Simulation summary

When the (110) surface of TiVRhGa in F-43m (10.8 Å film) is calculated with PBEsol, the surface energy is 2.24 J/m2.
When Ru<sub>4</sub>ScSn<sub>3</sub>(1 0 0) surface in I4/mmm (4.5 Å slab) is calculated with HSE06, the density of states within about 0.2 eV of the Fermi level is 0.646 states/eV per atom.
When Br<sub>3</sub>InMg in Pnma is calculated with PET-OMAD-S (machine-learned potential), the volume is 27.7 Å³/atom. In experiments on Br3InMg (Pnma), the volume is 28.69 Å³/atom (diffraction).
When a substitutional Pd impurity at the Cu site (Pd<sub>Cu</sub>) (site 1 of 3) in Cu<sub>3</sub>NiSi<sub>4</sub>Zr<sub>2</sub> in P-4m2 (sublattice concentration 1/12) is calculated with PBEsol, the substitution energy is -0.54 eV.
When Mg<sub>2</sub>Pd in I4/mcm is calculated with PET-OMat-S (machine-learned potential), the volume is 19.3 Å³/atom.
When Cu<sub>15</sub>In<sub>4</sub> in P4/mmm is calculated with AM05, the density of states within about 0.4 eV of the Fermi level is 0.313 states/eV per atom.
When a substitutional P impurity at the Te site (P<sub>Te</sub>) (site 1 of 2) in Ag<sub>2</sub>Ga<sub>2</sub>STe<sub>3</sub> in C2 (sublattice concentration 1/12) is calculated with r2SCAN+D4, the net spin moment of the cell is 1 μB and the largest spin moment on one atom is 0.275 μB.
We ran r2SCAN+D3(BJ) on a two-dimensional crystal of chloromagnesite (Cl<sub>2</sub>Mg) (layer count 4) and found that its hole mass (harmonic mean over directions) is 7.158 m_e.
When a neutral Li interstitial in Y6VO12 in R-3 (38-atom cell) is calculated with r²SCAN, the spin polarisation near the Fermi level is -19.62 % and the largest spin moment on one atom is 0.112 μB.
When Sb<sub>4</sub>Te<sub>7</sub>Y in P-3m1 is calculated with HSE06+D3(BJ), the density of states within about 0.4 eV of the Fermi level is 0.344 states/eV per atom.
We ran HSE03 on a (11-20) film of BeZnS2 (about 7 Å thick ({110} on the underlying cubic axes), with Se for the outermost S) and found that its theoretical band gap is 3.83 eV.
When fluorite NpO<sub>2</sub>(1 1 0) surface (5.6 Å slab) is calculated with HISS, the net moment is 1.00 μB/atom.
We ran mBEEF on neutral interstitial Cl (Cl<sub>i</sub>) in Cl<sub>6</sub>InSb in P312 (24-atom host supercell, chemical potentials taken from the elemental phases) (remark: doubtful: it includes the strain energy of another functional's geometry) and found that its defect formation energy is 1.70 eV.
We ran r²SCAN on Al<sub>4</sub>GePt in P4/mmm and found that its volume is 17.8 Å³/atom.
When Ag<sub>3</sub>Al<sub>2</sub>Zn<sub>3</sub>(0 1 0) surface in C2/m (6.9 Å slab) is calculated with r²SCAN, the surface energy is 0.82 J/m2.
When Ru2ZnAl3 in P4/mmm is calculated with r2SCAN+SOC, the volume is 13.6 Å³/atom.